optB86b-vdW run on ordered Mg0.5Zn0.5Se (I-42d) finished: mean atomic volume = 24.7 Å3/atom
MACE-MPA-0+D3(BJ) (machine-learned potential) run on Li3SbO4 (C2/m) finished: mean atomic volume = 9.4 Å3/atom [observed: Li3SbO4 (P2/c): volume 9.49 Å³/atom (293 K, diffraction)]
r2SCAN meta-GGA run on Cu1 In1 Ni2 (Pmmn) finished: mean atomic volume = 13.0 Å3/atom
PET-OMAD-S (machine-learned potential) run on Al2 C3 Ti5 (R-3m), [11-20] axis strained uniaxially by +2% finished: mean atomic volume = 13.0 Å3/atom
optPBE-vdW run on C4H8I4Sn (P-42_1c), (110) biaxial strain, ε = +1.5% finished: mean atomic volume = 20.0 Å3/atom [observed: unstrained C4H8I4Sn (P-421c): volume 19.25 Å³/atom (298 K, diffraction)]
PET-OMat-S (machine-learned potential) run on S2 Sc3 Si1 (Immm), (001) biaxial strain, ε = -0.5% finished: mean atomic volume = 18.6 Å3/atom
AM05 run on As1 O8 Sc2 V1 (I-4) finished: mean atomic volume = 10.4 Å3/atom
r2SCAN meta-GGA run on WCo6 (I4/mmm) finished: mean atomic volume = 11.6 Å3/atom
r2SCAN meta-GGA run on Ca2BiSbO6 (R-3) finished: mean atomic volume = 14.1 Å3/atom
r2SCAN+rVV10 run on Ti4CoNi3 (P-1), P-1 order with 38% unlike pairs finished: mean atomic volume = 13.2 Å3/atom
DFT (PBEsol) run on Bi2 Ca2 Cs1 Rb1 (P4mm) finished: mean atomic volume = 42.8 Å3/atom
DFT (PBEsol) run on Au1 In2 (Pnma), (001) biaxial strain, ε = -3% finished: mean atomic volume = 21.4 Å3/atom [observed: unstrained Au1 In2 (Fm-3m): volume 22.91 Å³/atom (diffraction)]
DFT (PBEsol) run on TaMoW2 (Fm-3m) finished: mean atomic volume = 16.0 Å3/atom
DFT (PBEsol) run on Cs2LiCrH6 (P-3m1), spins alternating (10-10) planes finished: mean atomic volume = 16.3 Å3/atom
PET-OMat-S (machine-learned potential) run on Hf1 Ta2 W8 (C2/m), [001] axis strained uniaxially by -0.75% finished: mean atomic volume = 16.8 Å3/atom
EAM (force field) run on Mo2 Ta2 W3 (R-3m), (0001) biaxial strain, ε = +1% finished: mean atomic volume = 16.6 Å3/atom
DFT (PBEsol) run on ordered In0.5Al0.5Te (Cm) finished: mean atomic volume = 29.7 Å3/atom
optB88-vdW run on La2CoN3 (Immm) finished: mean atomic volume = 15.0 Å3/atom
revPBE0 run on Ag2 Cu1 Fe1 O8 P2 (P-4), [001] axis strained uniaxially by +3% (remark: doubtful: it relaxed to a cell whose proportions differ from the given one's by over 8%) finished: mean atomic volume = 14.7 Å3/atom
DFT (PBEsol) run on Ge1 Ru2 (P6_3/mmc) finished: mean atomic volume = 13.7 Å3/atom
SevenNet-0+D3(BJ) (machine-learned potential) run on Cd4HgS4Te (Cm) finished: mean atomic volume = 27.0 Å3/atom
r2SCAN+D4+SOC run on Al5GaP5As (P1) finished: mean atomic volume = 20.7 Å3/atom
DFT-LDA run on AlN (F-43m), at 12 GPa finished: mean atomic volume = 9.7 Å3/atom [observed: AlN (P63mc) at ambient pressure: volume 10.43 Å³/atom (diffraction)]
r2SCAN meta-GGA run on Mo1 Pd5 (P-62m) finished: mean atomic volume = 14.8 Å3/atom